crystal & symmetry & case & functional & remark & result & measured \\
\hline
Hf2Ir5Pt & Pbam & - & MS-PBEl & - & density of states N(E) averaged over approximately E$_F$ ± 0.4 eV 0.585 states/eV per atom & - \\
ZrNbTe$_4$ & #164 & vanadium-for-niobium substitution, sublattice concentration 1/4 & r2SCAN+rVV10 & - & density of states N(E) averaged over approximately E$_F$ ± 0.4 eV 0.402 states/eV per atom; spin polarization P close to the Fermi level 9.60 %; total magnetic moment per cell 2.946 μB; maximum spin magnetic moment on a single atom 2.209 μB & - \\
Pt2AgB & P21/m & - & BLYP & - & density of states N(E) averaged over approximately E$_F$ ± 0.4 eV 0.266 states/eV per atom & - \\
Hf$_4$Zr$_3$Ti & #31 & scandium-for-zirconium substitution (ScZr) (site 1 of 2), sublattice concentration 1/12 & r2SCAN+SOC & - & density of states N(E) averaged over approximately E$_F$ ± 0.4 eV 0.935 states/eV per atom & - \\
Mn$_3$Ga$_4$ & #166 & neutral gallium on the manganese site (GaMn) (11-fold site), 28-atom simulation cell & HSE06 hybrid DFT & - & density of states N(E) averaged over approximately E$_F$ ± 0.4 eV 0.339 states/eV per atom; spin polarization P close to the Fermi level -21.53 %; total magnetic moment per cell 36.6 μB; maximum spin magnetic moment on a single atom 3.689 μB & - \\
CoPd$_2$Ni & #65 & platinum-for-nickel substitution (PtNi), sublattice concentration 1/8 & r2SCAN meta-GGA & doubtful: the cell isn't fully relaxed & density of states N(E) averaged over approximately E$_F$ ± 0.4 eV 0.869 states/eV per atom; spin polarization P close to the Fermi level -65.85 %; total magnetic moment per cell 28.29 μB; maximum spin magnetic moment on a single atom 2.238 μB & - \\
V$_3$Ag$_2$SbS$_6$ & #157 & chlorine-for-sulfur substitution (Cl$_\text{S}$) (3-fold site), sublattice concentration 1/18 & DFT-LDA & - & density of states N(E) averaged over approximately E$_F$ ± 0.4 eV 0.522 states/eV per atom & - \\
TiRu$_6$Al$_5$ & #12 & cadmium-for-aluminum substitution (CdAl) (site 1 of 3), sublattice concentration 1/15 & HSE06 hybrid DFT & - & density of states N(E) averaged over approximately E$_F$ ± 0.4 eV 0.551 states/eV per atom & - \\
Yb$_2$SnGe$_2$ & #127 & zinc-for-germanium substitution (ZnGe), sublattice concentration 1/12 & DFT (PBEsol) & doubtful: two programs disagree under PBEsol & density of states N(E) averaged over approximately E$_F$ ± 0.4 eV 4.127 states/eV per atom & - \\
Rh3CuAl2 & P4/mmm & neutral Al vacancy, 24-atom cell & r2SCAN+rVV10 & - & density of states N(E) averaged over approximately E$_F$ ± 0.4 eV 0.705 states/eV per atom & - \\
V$_3$Fe & #223 & zinc-for-iron substitution (Zn$_\text{Fe}$), sublattice concentration 1/8 & DFT (PBEsol) & - & density of states N(E) averaged over approximately E$_F$ ± 0.4 eV 0.873 states/eV per atom & - \\
A15 Nb$_3$Te & - & aluminum-for-niobium substitution (AlNb), sublattice concentration 1/24 & r2SCAN+rVV10 & - & density of states N(E) averaged over approximately E$_F$ ± 0.4 eV 0.516 states/eV per atom & - \\
SrRhGa6 & P4/mmm & neutral Ga vacancy (5-fold site), 32-atom cell & HSE06 hybrid DFT & - & density of states N(E) averaged over approximately E$_F$ ± 0.4 eV 0.327 states/eV per atom & - \\
In$_6$P$_2$As$_3$Sb & #156 & neutral vacant indium site (VIn) (site 2 of 6), 36-atom simulation cell & r2SCAN meta-GGA & - & density of states N(E) averaged over approximately E$_F$ ± 0.4 eV 0.501 states/eV per atom & - \\
hexagonal close-packed Ba & - & - & DFT (PBEsol) & - & density of states N(E) averaged over approximately E$_F$ ± 0.4 eV 1.684 states/eV per atom & - \\
CaMg$_2$Cu$_4$ & #140 & - & DFT (PBEsol) & - & density of states N(E) averaged over approximately E$_F$ ± 0.4 eV 0.419 states/eV per atom & - \\
Y$_2$HfP$_3$ & #164 & erbium-for-yttrium substitution (ErY), sublattice concentration 1/8 & DFT (PBEsol) & - & density of states N(E) averaged over approximately E$_F$ ± 0.4 eV 0.462 states/eV per atom; spin polarization P close to the Fermi level -47.03 %; total magnetic moment per cell 2.507 μB; maximum spin magnetic moment on a single atom 2.538 μB & - \\
Ca$_4$MgAg$_3$ & #123 & - & r2SCAN+D3(BJ)-ATM & - & density of states N(E) averaged over approximately E$_F$ ± 0.4 eV 0.698 states/eV per atom & - \\
FeSn$_2$ & #140 & - & HSE06 hybrid DFT & not the ground state & density of states N(E) averaged over approximately E$_F$ ± 0.4 eV 0.356 states/eV per atom; spin polarization P close to the Fermi level -0.74 %; maximum spin magnetic moment on a single atom 2.954 μB & ordered moment = 1.7 μB (for Fe, 5 K, magnetic structure in MAGNDATA) \\
LaAu4ZnAl2 & R-3m & Ga substituting for Zn, 1 in 4 & r2SCAN meta-GGA & - & density of states N(E) averaged over approximately E$_F$ ± 0.4 eV 0.385 states/eV per atom & - \\
HfTiP & #157 & - & EV93 & - & density of states N(E) averaged over approximately E$_F$ ± 0.4 eV 0.813 states/eV per atom & - \\
Ti$_5$Ge$_2$Si & #69 & - & HSE03 & - & density of states N(E) averaged over approximately E$_F$ ± 0.4 eV 0.853 states/eV per atom & - \\
Nb$_2$CrMn & #225 & - & DFT (PBEsol) & - & density of states N(E) averaged over approximately E$_F$ ± 0.4 eV 0.765 states/eV per atom & - \\
L12 FePt$_3$ & #221 & rhodium-for-platinum substitution (RhPt), sublattice concentration 1/24 & BEEF-vdW & not the ground state & density of states N(E) averaged over approximately E$_F$ ± 0.4 eV 1.066 states/eV per atom; spin polarization P close to the Fermi level -38.41 %; total magnetic moment per cell 34.17 μB; maximum spin magnetic moment on a single atom 3.176 μB & - \\